DFT results

[HSE] double perovskite Ca₃WO₆: lattice parameter a = 5.544 Å, unit cell dimension b = 5.818 Å, lattice parameter c = 9.734 Å, density ρ = 5.135 g cm⁻³, average nearest-neighbor distance ⟨d_NN⟩ = 2.037 Å, conventional unit-cell parameter β = 124.5 degrees [experiment: a = 5.54, b = 5.79 Å (powder XRD, on the paper's own axes)]
[GGA-PBEsol] ZrCrPt₆ (P4/mmm), on the lattice of VCrPt6: magnetic moment = 0.35 μ_B/atom
[r²SCAN+rVV10] Pd2NiIn4 (R-3m): E_f = -0.29 eV/atom
[RPA@r²SCAN] BaB2O3F2 (P31m): E_f = -3.19 eV/atom
[r²SCAN+rVV10+SOC] ScInS₂ (P6₃/mmc): theoretical band-gap energy = 0.57 eV
[GGA-PBEsol] GaAlAs₂ (P4̄m2), +3.6% shear strain between [100] and [001]: direction-averaged hole mass m_h (harmonic mean) = 0.155 m_0, elastic strain energy = 4.865 meV/atom, shear stress σ_s = 1.903 GPa
[r²SCAN] HfZr₃Co₄Pt₄In₄ (P4̄3m), spins up-up-down-down: magnetic moment = 0.00 μ_B/atom
[PBEsol+DMFT] PtV₂S₆ (C2/m): highest long-lived on-site d-electron moment in the paramagnetic (PM) phase = 0.076 μB, max. d-shell μ_inst = 1.750 μB, m*/m_band = 1.064
[BEEF-vdW] Mg₃Cd₂ZnTe₆ (P4̄m2): direction-averaged hole mass m_h (harmonic mean) = 0.312 m_0
[r²SCAN] Cs₂MgSnSe₄ (I4̄2m), on the lattice of Cs2MgSnTe4: theoretical band-gap energy = 2.07 eV
[r²SCAN] BaPbHgO₂Cl₂ (Cm), on the lattice of BaPbHgO2Br2: theoretical direct band gap = 3.480 eV
[r²SCAN] AgC₂N₃ (Pnma), -1.5% biaxial strain in the (001) plane (remark: doubtful): conduction-band effective mass = 0.80 m_0